With TASK, we obtain for Pb1 Se1 Te1 Zn1 [R3m, No. 160] a calculated band gap of 1.66 eV. Calculations on C1 N1 Zr2 [P4/mmm, No. 123] (fixed Ti<sub>2</sub>CN cell) with DFT-PBE yield a calculated band gap of 0.00 eV. With GW (G₀W₀@PBEsol), we obtain for Br1 Cl1 Cs2 [P4/mmm, No. 123] (ε<sub>biax</sub> = -1.5% in the (001) plane) a calculated band gap of 7.24 eV. Calculations on tin dioxide (SnO<sub>2</sub>) [P4<sub>2</sub>/nmc, No. 137] with r²SCAN0 yield a calculated band gap of 3.62 eV. Experimentally, SnO2 (phase not stated) has a band gap of 3.5 eV (approximate value, undoped n-type). With HSEsol, we obtain for Ba2 O6 Ti1 Zr1 [P4mm, No. 99] (starting from the monoclinic Cm structure) a calculated band gap of 3.80 eV. As measured, Ba2 O6 Ti1 Zr1 (alloy, Pm-3m) has a band gap of 3.3 eV (diffuse reflectance). Calculations on w-boron nitride with r²SCANh yield a calculated band gap of 6.56 eV. In experiments on BN (hexagonal, P63/mmc), the band gap is 6.0 eV. Calculations on N2 Sc1 Y1 [R-3m, No. 166] with DFT-HSE06 yield a calculated band gap of 0.95 eV. Calculations on La1 Na1 O6 Zr2 [Cm, No. 8] with PBE0@PBE yield a calculated band gap of 6.14 eV. With DFT-HSE06, we obtain for β-copper(I) chloride (-2% [1-100] uniaxial strain) a calculated band gap of 2.38 eV. Experiment gives unstrained CuCl (F-43m) a band gap of 3.3 eV. Calculations on WMoO6 [Amm2] (at 3 GPa) with HSE06@PBE yield a calculated band gap of 2.95 eV. Calculations on hafnium pentatelluride (HfTe<sub>5</sub>) [Cmcm, No. 63] (ε<sub>biax</sub> = -1% in the (010) plane) with DFT-PBE yield a calculated band gap of 0.00 eV. Measurements on unstrained HfTe5 (Cmcm) find a band gap of 0.02 eV (single crystal, Arrhenius fit of resistance). Calculations on Ge2 O8 Si1 Sn1 [Cmmm, No. 65] with SCAN yield a calculated band gap of 2.39 eV. Calculations on As1 Ca1 I1 Zn1 [Pmm2, No. 25] with HSE06@PBE yield a calculated band gap of 1.77 eV. With DFT-PBE, we obtain for InGaS3 [R3c] (-0.8% biaxial strain in the (0001) plane) a calculated band gap of 0.19 eV. Experiment gives unstrained InGaS3 (P61) a band gap of 2.73 eV (imaging spectroscopic ellipsometry). Calculations on Al2 In3 P5 [I-4m2, No. 119] (ε<sub>biax</sub> = -1% in the (001) plane) with r²SCAN+D4 yield a calculated band gap of 1.69 eV. In experiments on Al2 In3 P5 (alloy, P63mc), the band gap is 2.23 eV (nanostructure, 300 K, photoluminescence). With PBE0@PBE, we obtain for Hf1 O4 Sn1 [Cmmm, No. 65] (at 2.5 gigapascals) a calculated band gap of 5.02 eV. With PBE0, we obtain for Hf1 S1 Se1 [P3m1, No. 156] (at 2 gigapascals) a calculated band gap of 1.92 eV. Calculations on O4 Pb1 Sn3 [Cm, No. 8] with r²SCAN0 yield a calculated band gap of 3.02 eV. Calculations on K2NiF4-type K<sub>2</sub>MgF<sub>4</sub> with DFT-r2SCAN yield a calculated band gap of 7.59 eV. Calculations on Ag2 Sr1 Te4 Zr1 [Cmm2, No. 35] with DFT-HSE06 yield a calculated band gap of 1.65 eV. Calculations on barium diselenide (BaSe<sub>2</sub>) [I4/mmm, No. 139] with DFT-PBEsol yield a calculated band gap of 0.94 eV. With DFT-HSE06, we obtain for PdRuSi2 [P21/m] a calculated band gap of 0.00 eV. With HSE06@PBE, we obtain for Ba2 In1 Sb1 Se5 [Cmc2<sub>1</sub>, No. 36] (ε<sub>biax</sub> = -1.5% in the (001) plane) a calculated band gap of 1.47 eV. When unstrained Ba2 In1 Sb1 Se5 (Cmc21) is measured, the band gap is 1.92 eV (powder). Calculations on Hf1 O8 Zr3 [Pm, No. 6] with HSE06@PBE yield a calculated band gap of 6.21 eV.